Calculated properties

CsCu3Te3 [Pm-3n, No. 223] by DFT-r2SCAN → calculated density 6.07 g/cc, formation energy ΔEcp relative to the most competing phases -10 meV per atom, atomization energy per atom 3.16 eV per atom, density of states at the Fermi level 0.58 per eV per atom
Be2C [Fm-3m] by the study of doping limits (r²SCAN+rVV10, against HSE06's band edges) → depth of the n-type pinning level below the bottom of the conduction band 0.35 eV, E_pin(p-type) − E_VBM -0.77 eV, higher of the two doping limits, each measured into the gap from its band edge 0.35 eV
Rb4Ca3F10 [I4/mmm, No. 139], (001) facet by DFT-r2SCAN → ionisation energy 6.9 eV
Hf4PdCu [P4/mmm], (102) surface by DFT-r2SCAN (remark: perhaps lowered by a distortion) → specific surface energy 2.0 J m⁻²
LiYbBi [Pnma, No. 62] by r²SCAN+rVV10 → magnetic moment per atom 0.0 μB/atom
B1 thorium monoarsenide by DFT (LDA) → volume 26 Å3/atom [experimental value: volume = 26.62 Å³/atom (diffraction)]
Sr16V7WO32 [P-1] by r²SCAN+U → formation enthalpy -3.0 eV per atom
orthorhombic zinc silicon nitride [Pna21, No. 33] by a fit to the RPA's screening (on r²SCAN's bands) → inverse screening length 1.45 Å⁻¹
Ba3Ge2Se7 [P21/c, No. 14], (100) facet by r²SCAN+rVV10 → ionisation energy 5.2 eV
ilmenite-type ZnMnO3, (0001) facet by r²SCAN+rVV10 → ionisation energy 6.2 eV
Ca2Ga2GeO7 [P21] by TASK → calculated Eg^dir − Eg (TASK) 0.09 eV
cubic BaNbO3, (100) facet, slab: large by the study of adsorption in HSE06+D4 (starting from r²SCAN's structures) (remark: on one of two sides that nearly tie) → adsorption energy of hydrogen from HSE06 with the D4 dispersion correction -0.442 eV
Ti2CrRh [P4/mmm], (212) surface by DFT-r2SCAN → vacuum work function 3.9 eV
CaVSiO5 [P21/c] by DFT-HSE06 → calculated bandgap energy 2.9 eV
Cu2HgGeSeS3 [Pmn21] by DFT-HSE06 → calculated bandgap energy 1.0 eV
Hf4Ir2In5 [P2/m, No. 10] by DFT-r2SCAN → calculated density 12.11 g/cc, formation energy ΔEcp relative to the most competing phases 29 meV per atom, atomization energy per atom 5.27 eV per atom, density of states at the Fermi level 0.35 per eV per atom
HfVIr [Cmcm, No. 63], (110) facet by DFT-r2SCAN → specific surface energy 2.6 J m⁻²
TcBe16Sn8Ge7As32 [P-4, No. 81] by DFT-HSE06 → calculated bandgap energy 1.0 eV
Zn3CrN4 [Pmn21, No. 31], neutral missing nitrogen atom by DFT-r2SCAN → vacancy-induced change in total magnetic moment 1 Bohr magnetons
W2B3 [Cmcm, No. 63], (131) facet by DFT-r2SCAN → vacuum work function 4.8 eV
Mg6SiO8 [Fm-3m], (100) surface by DFT-r2SCAN → specific surface energy 1.0 J m⁻²
BaAuAs [P63/mmc, No. 194], (10-12) facet by RPBE → nitrogen adsorption energy calculated with the RPBE functional 1.14 eV
Fe4Al3 [I4/mmm] by DFT-r2SCAN → largest local moment 2.69 Bohr magnetons, μ0M 0.00 T, spin polarization ratio at the Fermi energy (absolute value) 0.00 %, ferromagnetic stabilization energy relative to the lowest competing magnetic order -14 meV per magnetic atom
TaVB4 [P6/mmm, No. 191] by r²SCAN+rVV10 → formation enthalpy -0.7 eV per atom